We ran PBEsol on Ta2W3Ge5Si5 in Cm (-2.4% uniaxial strain along [010]) and found that its volume per atom is 14.3 Å³/atom.
We ran r2SCAN on orthorhombic Pt2Ti2GeSi in Pmn21, no. 31 (+1% uniaxial strain along [010]) and found that its volume per atom is 15.3 Å³/atom.
We ran PBE0 on monoclinic ScLaSi2O7 in C2, no. 5 (at 12 GPa) and found that its theoretical E_gap is 7.60 eV.
We ran LDA on trigonal SnWTe4 in P3m1, no. 156 (remark: doubtful: it includes the strain energy of another functional's geometry) and found that its ΔH_f is 0.12 eV per atom.
When GaAlP2 in R3m is calculated with PBE, the volume per atom is 20.9 Å³/atom.
We ran PET-MAD-S 1.6 (machine-learned potential) on rhombohedral WTa2HfC4 in R3m, no. 160 and found that its B_0 is 262 GPa.
When Mo0.8W0.2S2 (alloy) is measured, the optical gap is 1.82 eV (band-gap emission energy, mechanically exfoliated monolayer, photoluminescence). When monoclinic Mo4WS10 in Cm, no. 8 is calculated with PBE+D3(BJ), the theoretical E_gap is 0.80 eV.
We ran HSE06@PBE on rhombohedral SnCaO3 in R-3, no. 148 (at 9 GPa) and found that its theoretical direct band gap is 5.369 eV.
We ran TPSS on trigonal HgCdSeTe in P3m1, no. 156 and found that its theoretical E_gap is 0.00 eV.
We ran PBE+D3(BJ) on trigonal HfSeS in P-3m1, no. 164 (+3% biaxial strain in the (0001) plane, other dimensions held) and found that its conduction-band effective mass is 0.59 mₑ.
We ran LDA on tetragonal Al4Cu3Ti7 in P4mm, no. 99 (remark: doubtful: it includes the strain energy of another functional's geometry) and found that its ΔH_f is -0.26 eV per atom.
When orthorhombic Co2Ru2NbTa in Imm2, no. 44 is calculated with MACE-MPA-0 (machine-learned potential), the ΔH_f is -0.15 eV per atom.
In experiments on unstrained BN (hexagonal, P63/mmc), the band gap is 6.4 eV (approximate). We ran GW (G₀W₀@PBE) on w-BN (+0.8% biaxial strain in the (10-10) plane) and found that its theoretical E_gap is 6.75 eV.
We ran LDA on tetragonal VTiO4 in P-421m, no. 113 (remark: doubtful: it includes the strain energy of another functional's geometry) and found that its ΔH_f is -3.06 eV per atom.
Measurements on unstrained Fe (Im-3m) find a volume of 11.73 Å³/atom (diffraction). When tetragonal Fe in I4/mmm, no. 139 (-1.6% uniaxial strain along [100]) is calculated with MEAM (force field), the volume per atom is 11.7 Å³/atom.
When orthorhombic Pb3SnSe4 in Cmmm, no. 65 (+1.5% biaxial strain in the (001) plane) is calculated with PBE, the longest Se bond length in the first coordination shell is 3.161 Å and the strain perpendicular to the (001) plane is -1.101 %.
When trigonal GaInPAs in P3m1, no. 156 is calculated with PBEsol, the theoretical direct band gap is 0.265 eV.
We ran TPSS on hexagonal Co6TiGe4Si2 in P-6m2, no. 187 (remark: doubtful: it includes the strain energy of another functional's geometry) and found that its ΔH_f is -0.44 eV per atom.
When monoclinic Co2FeS4 in C2/m, no. 12 is calculated with SCAN, the density of states N(E) averaged over approximately E_F ± 0.2 eV is 0.208 states/eV per atom, the near-E_F spin polarization is 93.05 % and the maximum site-projected spin moment is 1.819 μ_B.
We ran PET-OMat-S (machine-learned potential) on cubic SnAgCu2 in Fm-3m, no. 225 and found that its B_0 is 98 GPa.
We ran PET-OMat-S (machine-learned potential) on orthorhombic Ti4HfC2N3 in Imm2, no. 44 (+2% biaxial strain in the (001) plane) and found that its strain energy is 14.03 meV/atom and its avg. in-plane stress (+ = tension) is 10.51 GPa.
When tetragonal Ga2InAs2Sb in I-4m2, no. 119 (+2.4% shear strain between [110] and [001]) is calculated with PBEsol, the mean nearest-neighbour (NN) spacing is 2.533 Å, the shortest center-to-vertex distance in the Sb coordination polyhedron is 2.613 Å and the longest Sb bond length in the first coordination shell is 2.630 Å.
We ran r2SCAN on Ir2B3 in C2/m (-0.75% uniaxial strain along [001]) and found that its cell length a is 10.46 Å, its length of lattice vector b is 3.176 Å, its unit-cell parameter c is 6.096 Å, its D_calc is 13.68 g/cm^3, its mean nearest-neighbour (NN) spacing is 2.012 Å and its shortest center-to-vertex distance in the B coordination polyhedron is 1.826 Å.
Experimentally, Fe0.5Ni0.5 (alloy, Fm-3m) has an ordered moment of 2.54 μB (single crystal, for Fe, 300 K, disordered, neutron scattering). We ran r2SCAN on FeNi in Pm-3m and found that its density of states N(E) averaged over approximately E_F ± 0.2 eV is 1.317 states/eV per atom, its average electron speed at the Fermi level is 2.875 10⁵ m/s, its near-E_F spin polarization is -77.64 % and its maximum site-projected spin moment is 3.114 μ_B.
When Ba4Ti3O10 in Cmce is calculated with PBEsol, the longest Ba bond length in the first coordination shell is 2.874 Å.
When hexagonal Pd4SiGe in P-6m2, no. 187 (at 3 GPa) is calculated with PBEsol, the cell length a is 4.195 Å, the unit-cell parameter c is 5.529 Å, the D_calc is 10.37 g/cm^3, the mean nearest-neighbour (NN) spacing is 2.525 Å, the shortest center-to-vertex distance in the Si coordination polyhedron is 2.422 Å and the longest Si bond length in the first coordination shell is 2.422 Å.
When Pb2ScTaS6 in C2/m (-0.5% uniaxial strain along [100]) is calculated with PET-OMat-S (machine-learned potential), the strain energy is 0.131 meV/atom and the σ (uniaxial, tension positive) is -0.361 GPa.
When AlB2P3 in P3m1 is calculated with GLLB-SC, the directionally averaged hole effective mass (harmonic mean) is 0.380 mₑ.
We ran PET-OMat-S (machine-learned potential) on monoclinic BaCsSb4 in Pm, no. 6 and found that its minimum optical phonon frequency ω_min at the Γ point (imaginary modes negative) is 35.88 cm^-1.
When monoclinic NiNbHf2Si4 in Pm, no. 6 is calculated with r2SCAN, the average distance from the Nb site to its 8 nearest neighbors is 2.758 Å.
When tetragonal NiCo2Fe in P4mm, no. 99 (on the lattice of FeCo2Pd) is calculated with r2SCAN, the magnetic moment is 1.86 μ_B/atom.
When monoclinic TiHf3O8 in P2/m, no. 10 (at 3 GPa) is calculated with r2SCAN, the cell length a is 4.732 Å, the length of lattice vector b is 3.148 Å, the unit-cell parameter c is 9.471 Å, the D_calc is 8.372 g/cm^3, the mean nearest-neighbour (NN) spacing is 2.021 Å and the shortest center-to-vertex distance in the Hf coordination polyhedron is 2.057 Å.